Q: What does DFT (PBEsol) give for Eu2AuZn2Sb3 (space group P63/mmc) (at 0.5 GPa)?
A: The lattice constant a is 4.584 Å, the lattice constant c is 22.07 Å, the density is 8.244 g/cm³, the mean distance to the nearest neighbour is 2.819 Å and the mean distance from the Eu site to its 12 nearest neighbours is 3.366 Å.

Q: What does DFT (r2SCAN) give for V2WO8 (space group Cmm2) (+0.5% biaxial strain in the (001) plane)?
A: The lattice constant a is 3.711 Å, the lattice constant b is 19.37 Å, the lattice constant c is 3.950 Å, the density is 4.840 g/cm³, the mean distance to the nearest neighbour is 1.747 Å and the shortest distance from V to its first shell of neighbours is 1.604 Å.

Task: estimate the DFT (r2SCAN) result for hexagonal Zr$_{4}$RuAlC$_{2}$ (space group P$\bar{6}$m2, no. 187) (at 4 GPa).
Answer: lattice constant a 3.253 Å, lattice constant c 14.03 Å, density 6.678 g/cm³, mean distance to the nearest neighbour 2.434 Å, shortest distance from Ru to its first shell of neighbours 2.774 Å and longest distance from Ru to its first shell of neighbours 2.774 Å

Task: estimate the r2SCAN+D3(BJ) result for monoclinic HfTaTeSSe$_{2}$ (space group C2/m, no. 12).
Answer: lattice constant a 12.57 Å, lattice constant b 7.218 Å, lattice constant c 8.912 Å, density 7.636 g/cm³, mean distance to the nearest neighbour 2.597 Å and β of the conventional cell 133.3 °

Task: estimate the DFT (PBEsol) result for Rh3Co13 (space group Cmm2) (-1% biaxial strain in the (010) plane).
Answer: lattice constant a 5.010 Å, lattice constant b 8.108 Å, lattice constant c 8.587 Å, density 10.23 g/cm³, mean distance to the nearest neighbour 2.428 Å and shortest distance from Rh to its first shell of neighbours 2.476 Å

Q: What does hybrid DFT (HSE06) give for KMgBiBr6 (space group P312) (at 3 GPa)?
A: The lattice constant a is 7.044 Å, the lattice constant c is 6.503 Å, the density is 4.467 g/cm³, the mean distance to the nearest neighbour is 2.707 Å and the mean distance from the Br site to its 3 nearest neighbours is 2.855 Å.

Task: estimate the DFT (PBEsol) result for trigonal Sr$_{3}$Fe$_{2}$SnO$_{9}$ (space group P$\bar{3}$m1, no. 164).
Answer: lattice constant a 5.494 Å, lattice constant c 6.746 Å, density 6.001 g/cm³ and mean distance to the nearest neighbour 2.070 Å

Q: What does DFT (PBEsol) give for hexagonal IrNi$_{5}$ (space group P$\bar{6}$2m, no. 189) (at 8 GPa)?
A: The lattice constant a is 4.290 Å, the lattice constant c is 4.064 Å, the density is 12.45 g/cm³, the mean distance to the nearest neighbour is 2.469 Å, the shortest distance from Ni to its first shell of neighbours is 2.462 Å and the longest distance from Ni to its first shell of neighbours is 2.505 Å.

Task: estimate the DFT (r2SCAN) result for orthorhombic Ag$_{3}$GeS$_{4}$ (space group Pmn2$_{1}$, no. 31).
Answer: lattice constant a 7.781 Å, lattice constant b 6.883 Å, lattice constant c 6.653 Å, density 4.889 g/cm³ and mean distance to the nearest neighbour 2.332 Å

Task: estimate the r2SCAN+D3(BJ) result for trigonal Hf$_{2}$Sn$_{3}$S$_{4}$Se$_{6}$ (space group P3m1, no. 156).
Answer: lattice constant a 3.734 Å, lattice constant c 30.51 Å, density 5.926 g/cm³ and mean distance to the nearest neighbour 2.631 Å

Task: estimate the DFT (r2SCAN) result for tetragonal Sr$_{5}$CaCd$_{4}$ (space group P4/mmm, no. 123) (+1% biaxial strain in the (001) plane).
Answer: lattice constant a 4.094 Å, lattice constant c 21.81 Å, density 4.216 g/cm³, mean distance to the nearest neighbour 3.553 Å, shortest distance from Ca to its first shell of neighbours 4.094 Å and longest distance from Ca to its first shell of neighbours 4.151 Å

Task: estimate the DFT (r2SCAN) result for hexagonal Ga$_{2}$GeN (space group P6$_{3}$/mmc, no. 194) (at 3 GPa).
Answer: lattice constant a 3.138 Å, lattice constant c 12.68 Å, density 6.946 g/cm³, mean distance to the nearest neighbour 2.298 Å, shortest distance from N to its first shell of neighbours 2.172 Å and longest distance from N to its first shell of neighbours 2.172 Å

Task: estimate the r2SCAN+rVV10 result for trigonal W$_{2}$CrSe$_{4}$Te$_{2}$ (space group P3m1, no. 156).
Answer: lattice constant a 3.351 Å, lattice constant c 20.79 Å, density 8.137 g/cm³, mean distance to the nearest neighbour 2.560 Å, shortest distance from W to its first shell of neighbours 2.544 Å and longest distance from W to its first shell of neighbours 2.544 Å

Task: estimate the r2SCAN+D3(BJ) result for Ta2WVS8 (space group Imm2, no. 44) (at 1 GPa).
Answer: lattice constant a 3.240 Å, lattice constant b 24.01 Å, lattice constant c 5.617 Å, density 6.485 g/cm³, mean distance to the nearest neighbour 2.410 Å and shortest distance from W to its first shell of neighbours 2.392 Å

Q: What does r2SCAN+D3(BJ) give for cinnabar-type HgSe?
A: The lattice constant a is 4.320 Å, the lattice constant c is 9.814 Å, the density is 8.780 g/cm³, the mean distance to the nearest neighbour is 2.527 Å, the shortest distance from Hg to its first shell of neighbours is 2.527 Å and the longest distance from Hg to its first shell of neighbours is 2.527 Å.
Experimentally, HgSe (tiemannite, F-43m) has a density of 8.26 g/cm³ (given as specific gravity of mineral).

Q: What does rev-vdW-DF2 give for hexagonal MoReS$_{2}$Te$_{2}$ (space group P$\bar{6}$m2, no. 187)?
A: The lattice constant a is 3.400 Å, the density is 7.707 g/cm³ and the mean distance to the nearest neighbour is 2.566 Å.

Task: estimate the DFT (PBEsol) result for KCN (space group Cc) (at 2 GPa).
Answer: lattice constant a 7.014 Å, lattice constant c 8.000 Å, density 1.812 g/cm³, mean distance to the nearest neighbour 1.699 Å, shortest distance from N to its first shell of neighbours 1.175 Å and longest distance from N to its first shell of neighbours 1.175 Å
Experiment gives KCN (Fm-3m) at ambient pressure a density of 1.553 g/cm³.

Task: estimate the DFT (r2SCAN) result for orthorhombic RaAg$_{2}$SiSe$_{4}$ (space group I222, no. 23).
Answer: lattice constant a 6.946 Å, lattice constant b 7.450 Å, lattice constant c 8.494 Å, density 5.937 g/cm³ and mean distance to the nearest neighbour 2.506 Å

Q: What does DFT (r2SCAN) give for tetragonal TaNb$_{6}$ (space group I4/mmm, no. 139)?
A: The lattice constant a is 3.303 Å, the lattice constant c is 23.14 Å, the density is 9.716 g/cm³, the mean distance to the nearest neighbour is 2.858 Å, the shortest distance from Ta to its first shell of neighbours is 2.866 Å and the longest distance from Ta to its first shell of neighbours is 2.866 Å.

Task: estimate the DFT (r2SCAN) result for orthorhombic CaCu$_{2}$O$_{3}$ (space group Pmmn, no. 59).
Answer: lattice constant a 4.058 Å, lattice constant b 10.27 Å, lattice constant c 3.516 Å, density 4.879 g/cm³ and mean distance to the nearest neighbour 1.937 Å
In experiments on it, a = 9.946, b = 4.079, c = 3.46 Å (on the paper's own axes).

Q: What does DFT (r2SCAN) give for orthorhombic ScHfZrTi$_{5}$ (space group Amm2, no. 38)?
A: The lattice constant a is 4.775 Å, the lattice constant b is 6.148 Å, the lattice constant c is 10.61 Å, the density is 5.907 g/cm³ and the mean distance to the nearest neighbour is 2.947 Å.

Task: estimate the DFT (r2SCAN) result for BaLaO (space group P4/nmm).
Answer: lattice constant a 4.200 Å, lattice constant c 13.66 Å, density 4.028 g/cm³ and mean distance to the nearest neighbour 2.991 Å

Task: estimate the rVV10 result for triclinic C$_{20}$H$_{16}$Br$_{4}$FeS$_{8}$Se$_{8}$ (space group P$\bar{1}$, no. 2) (+0.5% uniaxial strain along [010]).
Answer: lattice constant a 6.630 Å, lattice constant b 8.163 Å, lattice constant c 33.14 Å, density 2.824 g/cm³, mean distance to the nearest neighbour 1.474 Å and shortest distance from H to its first shell of neighbours 1.091 Å

Task: estimate the DFT (r2SCAN) result for tetragonal NbPd$_{3}$Zn$_{2}$ (space group P4/mmm, no. 123).
Answer: lattice constant a 2.861 Å, lattice constant c 10.76 Å, density 10.23 g/cm³ and mean distance to the nearest neighbour 2.672 Å